Calculated properties

Calculations on trigonal CdMgSe$_{2}$ (P3m1, no. 156) with GLLB-SC yield an effective mass of electrons of 0.17 m₀. Experimentally, AgInO2 (R-3m) has a volume of 14.63 Å³/atom (diffraction). Calculations on delafossite silver indium oxide (R$\bar{3}$m, no. 166) with SCAN yield a mean atomic volume of 14.7 Å^3/atom.